Calculated properties

linear response in PBEsol predicts that La₂SI (space group #166) has a λ_ep of 0.52.
r²SCAN+rVV10 predicts that Ba3Zr2S7 (space group I4/mmm) has a formation energy per atom of -2.21 eV/atom.
r²SCAN+rVV10 gives orthorhombic germanium monosulfide a low-frequency dielectric constant of 18.0. As measured, it has a static permittivity of 25.1 (along c).
HSE06 with spin-orbit coupling where it matters, averaged at 300 K predicts that Ca₂ZnN₂ (space group #139) has a HSE06 mean hole effective mass m_h* of 1.06 m_e.